Computed values

* LiCaCoH6 (F-43m), -1% biaxial strain in the (110) plane: PBEsol volume 8.2 Å^3/atom
* Y3PtAl3Si2 (P-62m): WC volume 19.0 Å^3/atom
* TiNb2Ni3 (P4/mmm): HSE12s (remark: doubtful: it relaxed to a cell whose proportions differ from the given one's by over 8%) volume 13.7 Å^3/atom
* MgTaCo2 (P4/mmm), -0.8% biaxial strain in the (001) plane: PET-OMat-S (machine-learned potential) volume 14.3 Å^3/atom
* Ba3SrNb2O9 (P-3m1), -2.4% biaxial strain in the (0001) plane: PBEsol volume 15.1 Å^3/atom; vs lab value: unstrained Ba3SrNb2O9 (P63/mmc): volume = 16.33 Å³/atom (diffraction)
* Pt2CuLi (Fm-3m, cubic): PBEsol volume 12.8 Å^3/atom
* Hg2PdCu3 (P-3m1, trigonal): PBEsol volume 14.7 Å^3/atom
* GaSiO3 (P-31m, trigonal): HSE06 volume 11.5 Å^3/atom
* CaSi3Ge (Fmm2, orthorhombic): r2SCAN (remark: doubtful: it relaxed to a cell whose proportions differ from the given one's by over 8%) volume 19.2 Å^3/atom
* BaSrZn4 (Immm, orthorhombic): HISS volume 27.6 Å^3/atom
* antiperovskite La3InO (Pm-3m, cubic): r2SCAN volume 26.3 Å^3/atom
* Na4Li2PSb (Amm2, orthorhombic): HSE12s volume 23.9 Å^3/atom
* AuAl (Pm-3m): PET-OMAD-S (machine-learned potential) volume 16.0 Å^3/atom
* Ga5N3P2 (R-3m): r2SCAN+SOC volume 12.1 Å^3/atom
* Ga4As2PSb (I-4, tetragonal): AM05 volume 23.5 Å^3/atom
* Ba2SrAs2 (P-3m1), +0.75% biaxial strain in the (0001) plane: LDA volume 34.2 Å^3/atom
* Mg2Cd2SeTe3 (Fmm2, orthorhombic): PET-OMAD-S (machine-learned potential) volume 32.0 Å^3/atom
* K2Li2TiTe4 (C222, orthorhombic): PET-OMat-S+D3(BJ) (machine-learned potential) volume 30.6 Å^3/atom
* AlB2-type WB2 (P6/mmm): optB86b-vdW volume 8.8 Å^3/atom; vs lab value: volume = 8.03 Å³/atom (diffraction)
* BaAl2Se2Te2 (Cccm, orthorhombic), -2% [100] uniaxial strain: PBEsol volume 31.0 Å^3/atom
* In6AlN7 (R3m, rhombohedral): PBEsol volume 14.8 Å^3/atom
* FePb (Cmmm, orthorhombic): PBEsol volume 19.1 Å^3/atom
* BaCu2SiS3Se (P1, triclinic): PBEsol volume 22.1 Å^3/atom
* HgZn4SSe4 (R3m, rhombohedral): r2SCAN+rVV10 volume 23.0 Å^3/atom
* Mg2GeSe4 (I-42m, tetragonal): LDA volume 26.1 Å^3/atom
* La2AgPt5Al4 (Cmmm, orthorhombic): HSE06 volume 18.4 Å^3/atom
* CoPt2Cu (C2/m, monoclinic): r2SCAN volume 13.5 Å^3/atom
* Ir2Ag5 (C2/m, monoclinic): r2SCAN volume 16.5 Å^3/atom
* Sr3Bi2 (P-3m1, trigonal): PBEsol volume 39.2 Å^3/atom
* m-ZrO2, -3.6% [010] uniaxial strain: PET-OMat-S (machine-learned potential) volume 11.9 Å^3/atom; vs lab value: unstrained ZrO2 (P21/c): volume = 11.72 Å³/atom (diffraction)
* Pt2Se3Te (P3m1, trigonal), +1% [1-100] uniaxial strain: r2SCAN+D3(BJ) volume 21.7 Å^3/atom
* Ga2Al3Sb5 (Imm2, orthorhombic): r2SCAN volume 29.3 Å^3/atom